Computed values

Compound, Symmetry, Case, Method, Remark, Result, observed
SbB2P3, #63, -, DFT (LDA), -, density of states within about 0.4 eV of the Fermi level 0.301 states/eV per atom, -
Bi3SbTe6, #160, +1% isotropic strain within the (001) plane, PBE+D3(BJ), -, "energy relative to the unstrained cell 1.231 meV/atom; mean in-plane stress, positive in tension 0.615 GPa", -
hcp La, #194, -0.8% isotropic strain within the (0001) plane, BLYP, -, "density of states within about 0.2 eV of the Fermi level 2.129 states/eV per atom; mean Fermi velocity 3.222 10⁵ m/s; energy relative to the unstrained cell 0.685 meV/atom; mean in-plane stress, positive in tension -0.477 GPa", -
ScAlO3, #155, +2.4% strain applied along the [0001] axis, DFT-HSE06, -, calculated smallest direct gap 6.485 eV, -
ordered In0.25Ga0.75Se, #8, -, PBE+D3, -, hole mass (harmonic mean over directions) 0.180 m_e, -
WMoO6, P4mm, "+1.5% biaxial strain in the (001) plane, other dimensions held", PET-MAD-S 1.6 (machine-learned potential), -, lowest optical phonon at the zone centre (negative if imaginary) -241.1 cm⁻¹, -
ordered LiTa0.5Nb0.5O3, #146, "+2.25% biaxial strain parallel to (10-10), zero out-of-plane strain", RPBE, -, calculated band gap 4.0 eV, -
Ga3AlN4, P3m1, -, GFN1-xTB (tight binding), -, bulk modulus 98 GPa, -
HfO2, #61, -, DFT-PBE, -, lattice constant a 5.173 Å; lattice constant b 5.317 Å; lattice constant c 10.18 Å; density 9.985 g/cm³; mean distance to the nearest neighbour 2.103 Å; shortest distance from Hf to its first shell of neighbours 2.060 Å, "a = 5.06, b = 10.017, c = 5.228 Å (diffraction, on the paper's own axes); HfO2 (phase not stated): density 10.1 g/cm³"
PbNb2O6, #146, -0.5% isotropic strain within the (0001) plane, DFT-r2SCAN, -, volume 14 Å³ per atom, unstrained PbNb2O6 (R3m): volume 13.62 Å³/atom (diffraction)
InGaN2, R-3m, at 16 GPa, DFT-PBEsol, -, lowest optical phonon at the zone centre (negative if imaginary) 151.8 cm⁻¹, -
WPd2NiSi2, #156, -, PET-OMat-S (machine-learned potential), -, volume 14 Å³ per atom, -
ordered Cd0.5Hg0.5Se, #156, "uniaxial ε_[1-100] = +1.5%, ε_⊥ = 0", DFT-PBE, -, mean distance to the nearest neighbour 2.710 Å; shortest distance from Se to its first shell of neighbours 2.704 Å; longest distance from Se to its first shell of neighbours 2.730 Å, -
3C-SiC, F-43m, -0.5% biaxial strain in the (111) plane, DFT-PBEsol, -, lowest optical phonon at the zone centre (negative if imaginary) 790.2 cm⁻¹, -
ThCr2Si2-type BaFe2As2, -, +3% strain applied along the [110] axis, DFT-r2SCAN, doubtful, density of states within about 0.2 eV of the Fermi level 0.581 states/eV per atom, -
TaW2ReSe8, #25, +1.6% strain applied along the [001] axis, PBE+D3(BJ), -, volume 20 Å³ per atom, -
Li2SrSnS4, #121, +1.2% strain applied along the [100] axis, DFT-PBE, -, calculated band gap 2.4 eV, "unstrained Li2SrSnS4 (tetragonal, I-42m): band gap 3.1 eV"
As3Sb, Pm, -, DFT (LDA), without LO-TO splitting, highest zone-center phonon frequency 219 cm⁻¹, -
KNaVF6, #216, +2% isotropic strain within the (001) plane, DFT-PBEsol, -, net magnetic moment 0.1 μB per atom, -
Nb3CN2, #47, -, DFT-r2SCAN, -, density of states within about 0.4 eV of the Fermi level 0.447 states/eV per atom, -
NaAuCl2, #38, at 3 GPa, DFT-PBEsol, -, density of states within about 0.2 eV of the Fermi level 0.076 states/eV per atom, -
CdI2, -, sheet, DFT-HSE06, -, calculated band gap 3.5 eV, -
MgZnO2, P3m1, -, vdW-DF-cx, -, energy relative to the Cm structure 1.98 meV/atom, -
ScInN2, Pmn21, "+2.4% uniaxial strain along [001], other dimensions held", r2SCAN+D3(BJ), -, "hole mass (harmonic mean over directions) 1.037 m_e; energy relative to the unstrained cell 4.821 meV/atom; uniaxial stress, positive in tension 4.316 GPa", -
RuWO5, I4mm, at 6 GPa, DFT-PBE, -, density of states within about 0.2 eV of the Fermi level 0.555 states/eV per atom; spin polarisation near the Fermi level -17.18 %; largest spin moment on one atom 0.514 μB, -
AuLi2AsO4, #111, -, DFT-PBE, -, calculated band gap 0.3 eV, -
Na2TiO3, Immm, -, MACE-MPA-0 (machine-learned potential), -, volume 11 Å³ per atom, -
Al5InSb6, P31m, +1% biaxial strain in the (0001) plane, DFT (LDA), doubtful, mean electronic relative permittivity 12.39; long-wavelength refractive index (mean over directions) 3.520, -
Ti2CoNiSi2, #38, -, DFT-PBEsol, -, volume 13 Å³ per atom, -
NiAgIn3, P3m1, "+1% biaxial strain in the (10-10) plane, other dimensions held", DFT-PBE, -, mean distance to the nearest neighbour 2.762 Å; shortest distance from Ni to its first shell of neighbours 2.722 Å; longest distance from Ni to its first shell of neighbours 3.144 Å, -
ordered Sc0.5Ga0.375Al0.125N, #156, -, DFT (LDA), -, calculated band gap 2.3 eV, -
HfNbC2, #123, -, DFT-PBE, -, elastic Debye temperature 637.8 K, -